V6AuAgBa10O24 [No. 147] | r²SCAN+U | modulus of elasticity in shear: 27 GPa | elastic modulus: 71 GPa
SnGeTe2 [No. 160], temperature: 600, bands: hse06, carriers: holes, doping: 19 | strained cells' stresses (r²SCAN) | longitudinal elastic constant supplied to AMSET: 57 GPa
IrGaPtSiS2 [No. 4], wavelength: 248 | HSE06 with independent particles, at long wavelengths | independent-particle refractive index n(λ → ∞) from the HSE06 band structure: 3.48 | static birefringence Δn (HSE06, IPA): 0.186
BeCu4P2 [No. 72] | r2SCAN | cell volume per atom: 12.0 Å^3/atom
Nb2TiC3 [No. 12], spin-orbit: if heavy | linear response in r²SCAN | electron-phonon coupling parameter λ_el-ph: 0.67
Ti3Se4 [P63/m], (12-31) surface | r2SCAN | WF: 4.58 eV
Ti2MnO4 [No. 227] | r2SCAN | spectral width of the transparent region above the lowest plasmon frequency: 0.48 eV | hyperbolic window width ΔE: 0.00 eV | CIELAB chroma C*_ab: 5 | lightness in CIE L*a*b* colour space: 45 | CIELAB a*: -4 | yellowness (b*): 2
Zr2O [No. 162], spin-orbit: if heavy | phonons alone in r²SCAN, at 300 K | r2SCAN electron-phonon resistivity at room temperature, SOC-corrected where applicable: 45.50 uOhm cm | r2SCAN electron mean free path at room temperature, including any spin-orbit correction: 6.5 nm
CsO2 [Immm] | HSE06+D3 | cell volume per atom: 23.1 Å^3/atom; vs observed: CsO2 (I4/mmm): volume 24.55 Å³/atom (diffraction)
lithium cuprate [No. 71], temperature: 300 | Boltzmann equation in PET-MAD, on a structure that the potential relaxed and DFT didn't | orientationally averaged κ_ph at room temperature from the BTE with MLIP force constants: 14.85 W/(m K) | lattice thermal conductivity along the most conductive direction at room temperature from the Boltzmann transport equation with a machine-learned potential: 19.85 W/(m K) | phonon thermal conductivity κ_ph in the direction where it is lowest, from the Boltzmann equation with an ML potential at room temperature: 11.64 W/(m K) | ratio of κ_L along the most conductive direction to that along the least conductive at room temperature (Boltzmann transport, ML interatomic potential): 1.71 | MLIP-BTE average κ_lat at room temperature with no isotope scattering: 15.20 W/(m K) | average phonon linewidth-to-frequency ratio at room temperature from the Boltzmann transport equation with a machine-learned interatomic potential: 1.97 %
Tc2Sc [No. 227] | r2SCAN | cell volume per atom: 16.8 Å^3/atom
NiB4O7 [Ama2] | r²SCAN+U | computed min. direct gap: 4.07 eV
Pd3Cs2Te4 [No. 69], temperature: 300 | r2SCAN | lattice thermal conductivity along [001] at room temperature obtained by solving the BTE with r2SCAN force constants: 0.23 W/(m K)
calcium oxide [No. 194], wavelength: 193, thickness: 2000, diameter: 50, bias: 3, gap: HSE06, bands: semilocal | a photodiode's simulation (drift-diffusion, with HSE06's gap and AMSET on r²SCAN's bands) | photodiode 3 dB bandwidth: 3.90 GHz | QE at 193 nm: 100 % | bandwidth-efficiency product: 3.90 GHz | J_sat: 397.6 A/cm²
Mo2WSnO8 [No. 2] | r2SCAN | incompressibility: 229 GPa
CoReY(011) slab [No. 74] | r2SCAN | WF: 2.88 eV
NiSc4N3 [P63/mmc] | r2SCAN | computed bandgap: 0.00 eV
MoTi2C2N [No. 194] | anisotropic Eliashberg theory in PBEsol | critical temperature within the anisotropic Migdal–Eliashberg formalism: 15.2 K
As5Te4(01-13) slab [No. 164] | r²SCAN+rVV10 | surface formation energy: 0.29 J/m²
B5CN4 [I-4] | PBEsol | logarithmic average phonon frequency ω_log: 76.9 meV | London penetration depth λ_L in the clean limit: 62 nm | coherence length ξ of the defect-free superconductor: 7 nm | superconducting gap variation over the Fermi surface: 9 % | product λ⟨ω²⟩ of EPC constant and mean square phonon frequency: 6354 meV²
cesium aluminate [No. 139] | r²SCAN0 | computed bandgap: 5.93 eV
ZnMnP7 [No. 1] | r2SCAN | modulus of elasticity in shear: 93 GPa | elastic modulus: 220 GPa
Po3Se4 [No. 166] | r²SCAN+rVV10 | a-axis plasma energy ħω_p: 7.52 eV | Drude plasma frequency for E ∥ b: 7.52 eV | ω_p (E ∥ c): 4.83 eV | maximum plasma frequency over all directions: 7.52 eV
La3SrTe4 [No. 221] | PBEsol | incompressibility: 56 GPa
Rb3As9P2 [No. 60] | r²SCAN, of the electrons alone, at long wavelengths | real part of the refractive index: 2.290 | linear birefringence: 0.171
Ti2O2N [P-3m1] | r2SCAN | cell volume per atom: 10.8 Å^3/atom
weberite-type TaY3O7 [No. 20] | r2SCAN | max. principal κ_L (300 K, BTE, r2SCAN): 3.16 W/(m K) | r2SCAN-calculated κ_ph/CLTE at room temperature: 0.60 MW/m
chalcopyrite ZnGeSb2 [I-42d], (110) surface | r²SCAN+rVV10 | surface formation energy: 0.71 J/m²
ZnCN2 [R-3m] | r²SCAN+rVV10 | cell volume per atom: 10.5 Å^3/atom; vs observed: ZnCN2 (I-42d): volume 13.16 Å³/atom (293 K, diffraction)
CuTi3Zr2LuTe2 [No. 38] | r²SCAN+rVV10 (remark: the magnetic order is undecided) | maximum magnetic moment on an individual atom: 0.40 Bohr magnetons | net magnetization: 0.00 T | absolute value of the spin polarization at E_F: 0.00 % | lowest energy among non-FM spin configurations, referenced to FM: -1 meV per magnetic atom
MoCrSiO6 [No. 102] | r²SCAN+U | modulus of elasticity in shear: 146 GPa | elastic modulus: 370 GPa
LiGeB6 [No. 64] | MPB, on r²SCAN with the gap of HSE06 | short-wavelength limit of anomalous group-velocity dispersion in a waveguide: 618 nm